Calculated properties

Experiment gives ScAlO3 (Pnma) at ambient pressure a volume of 9.30 Å³/atom (293 K, diffraction). When ScAlO₃ (scandium aluminate) [I4/mcm] (4 GPa) is calculated with WC, the volume is 9.2 Å³/atom.